First-principles data

Ruddlesden–Popper cesium tetrachlorocadmate (I4/mmm) by PBE => volume 35.2 Å^3/atom; vs observed: volume = 33.36 Å³/atom (diffraction)
orthorhombic TiTaAl4 (Amm2) by PBE => volume 16.1 Å^3/atom
monoclinic SnCN2H5IBr2 (Pm) by LDA => volume 17.7 Å^3/atom
monoclinic ordered Mg0.8Zn0.2S0.6Se0.4 (Cm) by PBEsol => volume 23.1 Å^3/atom
orthorhombic VO2 (vanadium dioxide) (Pnma) by PBEsol => volume 15.6 Å^3/atom; vs observed: VO2 (P21/c): volume = 9.79 Å³/atom (diffraction)
Sr4NbSnTi2O12 (I4/mmm) by PBE => volume 13.1 Å^3/atom
monoclinic In3Al2GaS3Se3 (Cm) by PBE+D3(BJ) => volume 25.2 Å^3/atom
vacancy-ordered double perovskite cesium hexabromotellurate by PET-OMAD-S (machine-learned potential) => volume 35.8 Å^3/atom; vs observed: volume = 35.71 Å³/atom (diffraction)
TaNbW2O8 (Cmm2) by PBEsol => volume 11.4 Å^3/atom
hexagonal InAlO3 (P63/mmc) by r2SCAN => volume 10.9 Å^3/atom
bcc cesium by PBEsol => volume 108.2 Å^3/atom; vs observed: volume = 111.66 Å³/atom (78 K, diffraction)
alpha-copper indium diselenide by SevenNet-l3i5+D3(BJ) (machine-learned potential) => volume 24.4 Å^3/atom; vs observed: volume = 24.24 Å³/atom (diffraction)